HSE06+D3 run on HfOI2 [R3m, #160], 1.5 GPa finished: onset of strong absorption (10 per μm) = 3.500 eV, reflectance at 589 nm = 23.04 %, refractive index at 589 nm = 2.837, extinction coefficient at 589 nm = 0.151, refractive index at 193 nm = 2.206, extinction coefficient at 193 nm = 1.485
r2SCAN run on SrHfSb2O8 [P-3m1] finished: onset of strong absorption (10 per μm) = 3.990 eV, reflectance at 589 nm = 9.974 %, refractive index at 589 nm = 1.923, extinction coefficient at 589 nm = 0.000, refractive index at 193 nm = 2.032, extinction coefficient at 193 nm = 0.345
rev-vdW-DF2 run on ruthenium tetraoxide [C2/c, #15], under uniaxial strain of +1.5% in the [100] direction finished: onset of strong absorption (10 per μm) = 2.559 eV, reflectance at 589 nm = 25.87 %, refractive index at 589 nm = 3.070, extinction coefficient at 589 nm = 0.000, refractive index at 193 nm = 1.780, extinction coefficient at 193 nm = 0.771
r2SCAN0 run on AlRbS2 [P42/m, #84] finished: onset of strong absorption (10 per μm) = 6.254 eV, reflectance at 589 nm = 6.234 %, refractive index at 589 nm = 1.665, extinction coefficient at 589 nm = 0.000, refractive index at 193 nm = 2.140, extinction coefficient at 193 nm = 0.205
M11-L run on downeyite (selenious anhydride), under uniaxial strain of -3.6% in the [100] direction finished: onset of strong absorption (10 per μm) = 4.620 eV, reflectance at 589 nm = 12.44 %, refractive index at 589 nm = 2.090, extinction coefficient at 589 nm = 0.000, refractive index at 193 nm = 1.986, extinction coefficient at 193 nm = 1.242 [measured: unstrained SeO2 (P42/mbc): refractive index = 1.76 (at 589 nm)]
r2SCAN+D3(BJ) run on Ga2SiSe [I-42d, #122] finished: onset of strong absorption (10 per μm) = 2.056 eV, reflectance at 589 nm = 40.92 %, refractive index at 589 nm = 4.472, extinction coefficient at 589 nm = 0.581, refractive index at 193 nm = 1.299, extinction coefficient at 193 nm = 2.561
PBEsol run on NbCuO3 [P21/c, #14], (100) biaxial strain, ε∥ = +1.6%, ε⊥ = 0 finished: onset of strong absorption (10 per μm) = 1.495 eV, reflectance at 589 nm = 35.62 %, refractive index at 589 nm = 3.172, extinction coefficient at 589 nm = 1.517, refractive index at 193 nm = 1.825, extinction coefficient at 193 nm = 1.436
r2SCAN run on RhAsS [Pmn21] finished: onset of strong absorption (10 per μm) = 1.608 eV, reflectance at 589 nm = 48.01 %, refractive index at 589 nm = 4.897, extinction coefficient at 589 nm = 1.704, refractive index at 193 nm = 1.450, extinction coefficient at 193 nm = 2.163
HSE06 run on Pb4CaSe5 [I4/m, #87] finished: onset of strong absorption (10 per μm) = 2.136 eV, reflectance at 589 nm = 39.75 %, refractive index at 589 nm = 4.374, extinction coefficient at 589 nm = 0.396, refractive index at 193 nm = 1.341, extinction coefficient at 193 nm = 1.786
rSCAN run on GaAlAu2Se4 [I-4, #82] finished: onset of strong absorption (10 per μm) = 1.855 eV, reflectance at 589 nm = 34.07 %, refractive index at 589 nm = 3.527, extinction coefficient at 589 nm = 0.951, refractive index at 193 nm = 2.236, extinction coefficient at 193 nm = 1.773
r2SCAN run on SnPb4S3Se2 [I4/mmm, #139] finished: onset of strong absorption (10 per μm) = 1.564 eV, reflectance at 589 nm = 46.75 %, refractive index at 589 nm = 4.887, extinction coefficient at 589 nm = 1.433, refractive index at 193 nm = 0.863, extinction coefficient at 193 nm = 1.646
HSE06 run on WMoLa2N6 [R3, #146] finished: onset of strong absorption (10 per μm) = 2.571 eV, reflectance at 589 nm = 34.91 %, refractive index at 589 nm = 3.889, extinction coefficient at 589 nm = 0.003, refractive index at 193 nm = 1.948, extinction coefficient at 193 nm = 1.443
HSE06 run on PbCu2SiTe4 [I222] finished: onset of strong absorption (10 per μm) = 1.941 eV, reflectance at 589 nm = 42.48 %, refractive index at 589 nm = 4.565, extinction coefficient at 589 nm = 0.883, refractive index at 193 nm = 1.378, extinction coefficient at 193 nm = 2.146
DD-RSH-CAM run on O3-NaScO2 [R-3m], +6.75% shear strain between [0001] and [1-100] finished: onset of strong absorption (10 per μm) = 8.372 eV, reflectance at 589 nm = 7.277 %, refractive index at 589 nm = 1.739, extinction coefficient at 589 nm = 0.000, refractive index at 193 nm = 1.959, extinction coefficient at 193 nm = 0.000
optB86b-vdW run on Al2Mg3P4 [C2/c, #15] finished: onset of strong absorption (10 per μm) = 2.769 eV, reflectance at 589 nm = 32.56 %, refractive index at 589 nm = 3.657, extinction coefficient at 589 nm = 0.033, refractive index at 193 nm = 1.222, extinction coefficient at 193 nm = 2.685
DD-RSH-CAM run on tin(IV) oxide [Ama2, #40] finished: onset of strong absorption (10 per μm) = 6.392 eV, reflectance at 589 nm = 4.273 %, refractive index at 589 nm = 1.521, extinction coefficient at 589 nm = 0.000, refractive index at 193 nm = 1.941, extinction coefficient at 193 nm = 0.165 [measured: SnO2 (cassiterite, P42/mnm): refractive index = 1.9968 (at 589 nm, anisotropic crystal)]
B3LYP run on Mg2Ge5ZnO8 [P4mm, #99], 0.5 GPa finished: onset of strong absorption (10 per μm) = 4.279 eV, reflectance at 589 nm = 15.14 %, refractive index at 589 nm = 2.274, extinction coefficient at 589 nm = 0.000, refractive index at 193 nm = 2.538, extinction coefficient at 193 nm = 1.345
PBEsol run on HfMgSi2O7 [C2, #5] finished: onset of strong absorption (10 per μm) = 5.854 eV, reflectance at 589 nm = 9.025 %, refractive index at 589 nm = 1.859, extinction coefficient at 589 nm = 0.000, refractive index at 193 nm = 2.376, extinction coefficient at 193 nm = 0.629
revTPSS run on AuCs5O2Te [P4/mmm, #123], under uniaxial strain of -1.5% in the [001] direction finished: onset of strong absorption (10 per μm) = 2.787 eV, reflectance at 589 nm = 13.92 %, refractive index at 589 nm = 2.189, extinction coefficient at 589 nm = 0.054, refractive index at 193 nm = 1.470, extinction coefficient at 193 nm = 0.998
HSE06 run on kesterite CZGeS [I-4, #82], under uniaxial strain of -2% in the [110] direction finished: onset of strong absorption (10 per μm) = 2.666 eV, reflectance at 589 nm = 25.66 %, refractive index at 589 nm = 3.047, extinction coefficient at 589 nm = 0.122, refractive index at 193 nm = 2.529, extinction coefficient at 193 nm = 1.333 [measured: unstrained Cu2ZnGeS4 (I-4): refractive index = 2.65 (at 886 nm, variable-angle spectroscopic ellipsometry)]
TASK run on SnHf2S4Se2 [P3m1, #156], +1.5% equibiaxial strain in (0001) finished: onset of strong absorption (10 per μm) = 2.734 eV, reflectance at 589 nm = 23.88 %, refractive index at 589 nm = 2.912, extinction coefficient at 589 nm = 0.005, refractive index at 193 nm = 2.430, extinction coefficient at 193 nm = 1.728
MS2 run on HfO2 [Pa-3] finished: onset of strong absorption (10 per μm) = 5.038 eV, reflectance at 589 nm = 15.77 %, refractive index at 589 nm = 2.317, extinction coefficient at 589 nm = 0.000, refractive index at 193 nm = 2.139, extinction coefficient at 193 nm = 1.767 [measured: HfO2 (phase not stated): refractive index = 2.122 (at 589 nm)]
sX-LDA run on LiNaFr2Se2 [P-4m2, #115], under uniaxial strain of +1.5% in the [100] direction finished: onset of strong absorption (10 per μm) = 3.378 eV, reflectance at 589 nm = 15.51 %, refractive index at 589 nm = 2.299, extinction coefficient at 589 nm = 0.001, refractive index at 193 nm = 1.551, extinction coefficient at 193 nm = 1.313
r2SCAN run on Cu2BeGeS4 [I-4, #82], -1% equibiaxial strain in (001) finished: onset of strong absorption (10 per μm) = 2.019 eV, reflectance at 589 nm = 33.72 %, refractive index at 589 nm = 3.594, extinction coefficient at 589 nm = 0.766, refractive index at 193 nm = 2.302, extinction coefficient at 193 nm = 1.334
PBEsol run on Sc3BiO6 [R-3, #148] finished: onset of strong absorption (10 per μm) = 3.852 eV, reflectance at 589 nm = 17.84 %, refractive index at 589 nm = 2.463, extinction coefficient at 589 nm = 0.000, refractive index at 193 nm = 2.147, extinction coefficient at 193 nm = 1.609
r2SCAN run on AlBiF6 [R-3, #148] finished: onset of strong absorption (10 per μm) = 6.342 eV, reflectance at 589 nm = 5.308 %, refractive index at 589 nm = 1.599, extinction coefficient at 589 nm = 0.000, refractive index at 193 nm = 2.466
r2SCAN run on Pb4O2TeSe [Amm2, #38] finished: onset of strong absorption (10 per μm) = 1.512 eV, reflectance at 589 nm = 39.11 %, refractive index at 589 nm = 3.764, extinction coefficient at 589 nm = 1.425, refractive index at 193 nm = 1.015, extinction coefficient at 193 nm = 1.653
rev-vdW-DF2 run on Pb5SnO8 [P-1, #2] finished: onset of strong absorption (10 per μm) = 2.514 eV, reflectance at 589 nm = 23.33 %, refractive index at 589 nm = 2.869, extinction coefficient at 589 nm = 0.000, refractive index at 193 nm = 1.596, extinction coefficient at 193 nm = 1.395
GW (G₀W₀@r2SCAN) run on ordered ZnS0.2Te0.8 [I-4, #82] finished: onset of strong absorption (10 per μm) = 3.506 eV, reflectance at 589 nm = 22.90 %, refractive index at 589 nm = 2.836, extinction coefficient at 589 nm = 0.000, refractive index at 193 nm = 2.030, extinction coefficient at 193 nm = 2.374
WC run on BiBaSe2F [P4/nmm, #129] finished: onset of strong absorption (10 per μm) = 0.874 eV, reflectance at 589 nm = 51.06 %, refractive index at 589 nm = 2.613, extinction coefficient at 589 nm = 2.881, refractive index at 193 nm = 1.852, extinction coefficient at 193 nm = 1.375
OFR2 run on Al8GaInAs4Sb6 [Pm, #6] finished: onset of strong absorption (10 per μm) = 2.084 eV, reflectance at 589 nm = 38.10 %, refractive index at 589 nm = 4.164, extinction coefficient at 589 nm = 0.492, refractive index at 193 nm = 0.897, extinction coefficient at 193 nm = 2.289
r2SCAN run on FeBaSbO6 [P312, #149] finished: onset of strong absorption (10 per μm) = 1.982 eV, reflectance at 589 nm = 28.70 %, refractive index at 589 nm = 3.143, extinction coefficient at 589 nm = 0.684, refractive index at 193 nm = 1.322, extinction coefficient at 193 nm = 1.037